Within rev-vdW-DF2, HfTi2Te6 (P-31m) (biaxially strained by +2.4% in the (0001) plane) is found to have an atomic volume of 29 Å³ per atom.
Within r2SCAN+rVV10, SnTiMoSe6 (P3m1) is found to have an atomic volume of 23 Å³ per atom.
Within PET-MAD-S 1.6 (machine-learned potential), Si-III is found to have an atomic volume of 18 Å³ per atom. In experiments on it, the volume is 18.26 Å³/atom (diffraction).
Within PBEsol, KRuO3 (R-3) (biaxially strained by +1.5% in the (0001) plane) is found to have an atomic volume of 15 Å³ per atom.
CrRh (Pmma) was studied in PBEsol, where its atomic volume equals 12 Å³ per atom.
Within r²SCAN, V4IrNi3 (R-3m) (under 6 GPa) (remark: doubtful) is found to have an atomic volume of 12 Å³ per atom.
Within WC, SnCdS2 (P-3m1) is found to have an atomic volume of 22 Å³ per atom.
Fe4IrRhSi2 (P-4m2) was studied in LDA, where its atomic volume equals 11 Å³ per atom.
Within PBEsol, Li3NbO4 (C2/m) is found to have an atomic volume of 9 Å³ per atom. In the lab, it shows a volume of 9.39 Å³/atom (20 K, diffraction).
PtPd3Ni2Si3 (Amm2) was studied in r²SCAN, where its atomic volume equals 13 Å³ per atom.
Within PBEsol, β-MoGe2 (I4/mmm) is found to have an atomic volume of 15 Å³ per atom. When MoGe2 (Pnma) is measured, the volume is 15.65 Å³/atom (diffraction).
Within PET-OMAD-S (machine-learned potential), Y3GaO6 (Cmc21) (under 10 GPa) is found to have an atomic volume of 12 Å³ per atom.
GeSi5N8 (I-4) was studied in GFN1-xTB (tight binding), where its atomic volume equals 11 Å³ per atom.
Within r²SCAN, Sr2Cu3O5 (Cmmm) (biaxially strained by -1% in the (010) plane) is found to have an atomic volume of 13 Å³ per atom.
Within PBEsol, Zr4NiPt3Ge4 (Pm) is found to have an atomic volume of 16 Å³ per atom.
Within LDA, CO2 (P42/mnm) (under 4 GPa) is found to have an atomic volume of 10 Å³ per atom. Experiment gives CO2 (Pa-3) at ambient pressure a volume of 14.82 Å³/atom (150 K, diffraction).
Y2AsSb (P3m1) was studied in SOGGA, where its atomic volume equals 26 Å³ per atom.
Within HSE06, Hf5C4S (R-3m) is found to have an atomic volume of 14 Å³ per atom.
Within PBEsol, NaSbS2 (C2/c) is found to have an atomic volume of 23 Å³ per atom. In experiments on NaSbS2 (P-1), the volume is 23.95 Å³/atom (diffraction).
Within r2SCAN+D3(BJ), N3Cl (Cmc21) (under 1 GPa) is found to have an atomic volume of 15 Å³ per atom.
InGa6As7 (R3m) (biaxially strained by -2.4% in the (0001) plane) was studied in PBEsol, where its atomic volume equals 23 Å³ per atom.
Cu3NbSeTe3 (R3m) was studied in HSE06, where its atomic volume equals 26 Å³ per atom.
Within SOGGA11, In5P2As3 (I-4m2) (biaxially strained by +1.6% in the (110) plane) is found to have an atomic volume of 28 Å³ per atom.
Within BEEF-vdW, Ag7Si2 (P-3m1) is found to have an atomic volume of 18 Å³ per atom.
Within r²SCAN, CuCo2Al3 (I4/mmm) is found to have an atomic volume of 12 Å³ per atom.
Within rev-vdW-DF2, In3NbP2Cl2 (Fmm2) is found to have an atomic volume of 25 Å³ per atom.
Nb7Ni (R-3m) (+0.5% uniaxial strain along [11-20]) was studied in GFN1-xTB (tight binding), where its atomic volume equals 19 Å³ per atom.
Within WC, PbTe (P63/mmc) (under uniaxial strain of +2% in the [0001] direction) is found to have an atomic volume of 34 Å³ per atom. When unstrained PbTe (Fm-3m) is measured, the volume is 33.60 Å³/atom (diffraction).
Within PBEsol, CaZrN2 (I41/amd) is found to have an atomic volume of 13 Å³ per atom.
Pb3Se2Te (P31m) was studied in r²SCAN, where its atomic volume equals 39 Å³ per atom.
Within r²SCAN, MnFePdNi5 (Amm2) is found to have an atomic volume of 12 Å³ per atom.
Within HSE06+D3(BJ), C6F6 (P21/c) is found to have an atomic volume of 13 Å³ per atom. Experimentally, C6F6 (I41/a) has a volume of 12.62 Å³/atom (125 K, diffraction).